Calculated properties

[vdW-DF2] tolbachite (copper(II) chloride) (remark: in its own antiferromagnetic order): magnetic moment = 0.0 μB/atom
[rev-vdW-DF2] khatyrkite (copper dialuminide): elastic constant C33 = 189 GPa, elastic constant C44 = 23.3 GPa, elastic constant C66 = 46.0 GPa
[AM05] ytterbium in Fm-3m, no. 225: volume = 33 Å³/atom [experimental value: Yb (P63/mmc): volume = 41.63 Å³/atom (diffraction)]
[GGA-PBEsol] kesterite-type CZTS: volume = 19 Å³/atom [experimental value: volume = 20.02 Å³/atom (293 K, diffraction)]
[r²SCAN] Cs1 O8 Te3 Y1 in R-3, no. 148: volume = 17 Å³/atom [experimental value: volume = 17.48 Å³/atom (298 K, diffraction)]
[GGA-PBE] YAH (yttrium orthoaluminate): formation energy = -3.2 eV/atom [experimental value: YAlO3 (perovskite, Pnma): formation enthalpy = -1813.4 kJ/mol, or -3.7589 eV/atom (298 K)]
[BEEF-vdW] C15 NbCr2: volume = 14 Å³/atom [experimental value: volume = 14.13 Å³/atom (diffraction)]
[GGA-PBEsol] greenockite (cadmium sulfide) (remark: of the electrons alone, at long wavelengths): refractive index = 2.50, birefringence = 0.0159 [experimental value: refractive index = 2.5 (greenockite), size of the birefringence = 0.018 (single crystal, at 650 nm)]
[r²SCAN+rVV10] alpha-iron: longitudinal speed of sound = 5.88 km/s, transverse speed of sound = 2.95 km/s, Debye temperature = 428 K [experimental value: longitudinal speed of sound = 5.97 km/s (polycrystal, 300 K, inelastic X-ray scattering), transverse speed of sound = 3.1 km/s (bcc, 298 K), Debye temperature = 457 K (calorimetric, from low-temperature heat capacity)]
[HSE06] PtAs2 in Pa-3: calculated band gap = 0.7 eV [experimental value: band gap = 0.8 eV (thermal gap)]
[PBE0] SeCl4 in C2/c (remark: it relaxed far from the starting structure): calculated least direct gap = 4.87 eV
[BLYP] cubic spinel cadmium chromite (remark: the highest polar mode's): TO phonon at Γ = 540 cm⁻¹
[PBE0] 9R-BaRuO3 in R-3m: spin moment of Ru = 1.05 μB
[LAK] BeI2 in I41/acd: calculated band gap = 4.7 eV
[GGA-PBEsol] tetragonal bismuth oxyiodide (remark: the highest polar mode's): TO phonon at Γ = 437 cm⁻¹
[revPBE] Eu9MgB20O41S2 in P63/m: formation energy = -2.5 eV/atom
[HSE06+D3] half-Heusler TiNiSn in F-43m: Debye temperature = 437 K [experimental value: Debye temperature = 417 K (calorimetric, low-temperature specific heat)]
[r²SCAN] Ruddlesden-Popper strontium orthotitanate: formation energy = -3.3 eV/atom [experimental value: formation enthalpy = -2287.4 kJ/mol (298 K)]
[HSE06+D3] braunite Mn7SiO12 (remark: D3 may have made this false; near a switch in D3): bulk modulus = 198 GPa
[PBE0] cubic europium titanate: calculated least direct gap = 1.32 eV
[GGA-PBE] cementite (iron carbide) in Pnma, no. 62: formation energy = 0.1 eV/atom [experimental value: formation enthalpy = 25.1 kJ/mol (298 K)]
[r²SCAN, harmonic] pyrochlore neodymium zirconate (remark: without LO-TO splitting): highest zone-center phonon = 752 cm-1
[rVV10] erbium phosphate in I41/amd, no. 141: formation energy = -3.2 eV/atom [experimental value: formation enthalpy = -1985 kJ/mol (powder, 298 K, oxide-melt drop solution calorimetry)]
[optB88-vdW] Td-tungsten ditelluride: magnetic moment = 0.0 μB/atom